DFT results

Q: What does PET-MAD-S 1.6 (machine-learned potential) give for orthorhombic La3Ge7 (space group No. 65) (remark: without LO-TO splitting)?
A: The highest phonon wavenumber at q = 0 (without LO–TO splitting) is 189 cm-1.

Q: What does r2SCAN+rVV10 give for α′-CoFe?
A: The D(E) averaged from about 0.2 eV below to about 0.2 eV above EF is 0.364 states/eV per atom, the mean carrier speed at the Fermi energy is 5.715 10⁵ m/s, the spin polarisation near the Fermi level is -24.11 % and the maximum site-projected spin moment is 3.041 Bohr magnetons.
In the lab, it shows an ordered moment of 2.9 μB (for Fe, ordered alloy, neutron diffraction and magnetometer).

Q: What does GFN1-xTB (tight binding) give for TiMoS2Se2 (space group P-6m2) (remark: without LO-TO splitting)?
A: The highest phonon wavenumber at q = 0 (without LO–TO splitting) is 344 cm-1.

Q: What does DFT (LDA) give for rhombohedral Sc3Ga3WO12 (space group No. 146) (on the lattice of In3Ga3WO12) (remark: doubtful)?
A: The effective mass of electrons is 3.37 m₀.

Task: estimate the DFT-PBE result for tetragonal Al3P2As (space group No. 119).
Answer: aggregate shear-wave velocity VS 4.070 km/s and ΘD (elastic) 481.7 K

Task: estimate the DFT-PBE result for orthorhombic Cd2Zn3Se4Te (space group No. 44) (+3% biaxial strain in the (001) plane, other dimensions held) (remark: doubtful).
Answer: reciprocal of the direction-averaged inverse hole effective mass 0.145 m₀

Q: What does HSE06@PBE give for monoclinic ordered MoS0.25Se1.75 (space group No. 6) (-1.2% uniaxial strain along [100])?
A: The calculated band gap Eg is 1.2 eV.

Q: What does DFT-PBE give for a two-dimensional crystal of Sc2Se2Te (+0.75% biaxial strain in its plane) (remark: doubtful)?
A: The ionization energy is 5.5 eV.

Q: What does PBE+D3(BJ) give for rhombohedral TlInS3 (space group No. 160) (+2% biaxial strain in the (0001) plane)?
A: The length of lattice vector a is 3.956 Å, the c is 25.27 Å, the calculated density is 6.042 g cm⁻³, the average nearest-neighbor distance ⟨dNN⟩ is 2.638 Å, the shortest center-to-vertex distance in the Tl coordination polyhedron is 2.608 Å and the largest Tl–ligand distance in the first coordination shell is 2.954 Å.

Q: What does DFT (r2SCAN) give for Al3PAs2 (space group Imm2) (remark: doubtful)?
A: The effective mass of electrons is 0.32 m₀.

Q: What does DFT-PBEsol give for orthorhombic Sc3GaAl2N6 (space group No. 38) (-2.4% biaxial strain in the (100) plane)?
A: The calculated band gap Eg is 1.5 eV.

Q: What does PBEsol+D3(BJ) give for rhombohedral BiSbSe2Te (space group No. 160) (remark: doubtful: the gap is so narrow that the bands may be inverted)?
A: The effective mass of electrons is 0.11 m₀.

Q: What does DFT-PBEsol give for hexagonal dimanganese phosphide (space group No. 189)?
A: The D(E) averaged from about 0.2 eV below to about 0.2 eV above EF is 0.897 states/eV per atom, the spin polarisation near the Fermi level is 45.53 % and the maximum site-projected spin moment is 2.561 Bohr magnetons.
Experiment gives it an ordered moment of 0.02 μB (hexagonal, for Mn, 4.2 K, Mn I site).

Q: What does rigid-ion Morse (force field) give for orthorhombic GeSi2O6 (space group No. 21) (+1% uniaxial strain along [010])?
A: The V/N is 15 A^3/atom.

Q: What does DFT-PBE give for orthorhombic Sc4Fe2InAl (space group No. 47) (+2.4% biaxial strain in the (010) plane)?
A: The V/N is 19 A^3/atom.

Q: What does MACE-MPA-0 (machine-learned potential) give for rock-salt InN (space group Fm-3m) (on the lattice of ZrN) (remark: without LO-TO splitting)?
A: The highest phonon wavenumber at q = 0 (without LO–TO splitting) is 282 cm-1.
As measured, InN (F-43m) has a highest zone-centre phonon of 457 cm⁻¹ (film, Raman scattering).

Q: What does DFT-PBE give for orthorhombic nickel germanide?
A: The V/N is 14 A^3/atom.
Experimentally, it has a volume of 13.40 Å³/atom (diffraction).

Q: What does DFT-PBE give for orthorhombic RuTiO4 (space group No. 65)?
A: The lowest optical phonon frequency at Γ (imaginary shown as negative) is -100.2 cm-1.

Task: estimate the DFT (LDA) result for rhombohedral Li2TaNbO6 (space group No. 146).
Answer: V/N 10 A^3/atom

Task: estimate the RPBE result for hexagonal ordered Ta0.5Nb0.5P (space group No. 187).
Answer: D(E) averaged from about 0.2 eV below to about 0.2 eV above EF 0.185 states/eV per atom

Task: estimate the DFT-PBE result for ScCuOSe (space group Pmm2).
Answer: V/N 16 A^3/atom

Task: estimate the DFT-PBEsol result for tetragonal chromium tantalate (space group No. 109) (+2% biaxial strain in the (001) plane).
Answer: length of lattice vector a 6.708 Å, c 5.885 Å, calculated density 7.448 g cm⁻³, average nearest-neighbor distance ⟨dNN⟩ 1.950 Å, shortest center-to-vertex distance in the Cr coordination polyhedron 1.967 Å and largest Cr–ligand distance in the first coordination shell 2.014 Å

Task: estimate the DFT-PBE result for hexagonal Ta5Si3 (space group P63/mcm) (-2% biaxial strain in the (0001) plane).
Answer: D(E) averaged from about 0.4 eV below to about 0.4 eV above EF 0.587 states/eV per atom, strain-induced change in total energy 19.67 meV per atom and average in-plane stress (tensile positive) -9.962 GPa

Q: What does EAM (force field) give for tetragonal Ti2AgCu (space group No. 99) (remark: doubtful: it relaxed to a cell whose proportions differ from the given one's by over 8%)?
A: The GH is 28.42 GPa, the E_Hill is 77.66 GPa, the C11 is 106.0 GPa, the C12 is 84.92 GPa, the C13 is 97.30 GPa and the C33 is 115.5 GPa.

Q: What does Tersoff (force field) give for monoclinic ordered Ge0.25Si0.75 (space group No. 12) (-0.75% uniaxial strain along [100])?
A: The V/N is 21 A^3/atom.

Task: estimate the DFT (LDA) result for trigonal WMo3Se3Te5 (space group No. 156) (remark: doubtful).
Answer: reciprocal of the direction-averaged inverse hole effective mass 2.358 m₀

Task: estimate the DFT-PBE result for a two-dimensional crystal of thallium(I) oxide.
Answer: ionization energy 4.7 eV

Q: What does DFT-PBEsol give for rhombohedral ordered Sn0.75Si0.25O2 (space group No. 148)?
A: The lowest optical phonon frequency at Γ (imaginary shown as negative) is 90.16 cm-1, the mean electronic dielectric constant ε∞ is 5.220 and the n_avg (long-wavelength limit, mean over directions) is 2.285.

Task: estimate the DFT-PBE result for rhombohedral ordered GeS0.5Se0.5 (space group No. 166).
Answer: V/N 21 A^3/atom

Task: estimate the PET-OMat-S (machine-learned potential) result for trigonal NbTa2 (space group No. 164).
Answer: enthalpy of formation 0.0 eV/atom

Task: estimate the DFT (r2SCAN) result for orthorhombic PbPdS2 (space group No. 74) (at 8 GPa).
Answer: largest Pd–ligand distance in the first coordination shell 2.311 Å and volumetric change -13.17 %

Task: estimate the DFT-PBE result for Sn4PbGe3 (space group P3m1).
Answer: calculated density 5.800 g cm⁻³, average nearest-neighbor distance ⟨dNN⟩ 2.714 Å, length of lattice vector a 4.471 Å, c 14.88 Å and average nearest-neighbor distance at the 4-coordinate Pb site 2.846 Å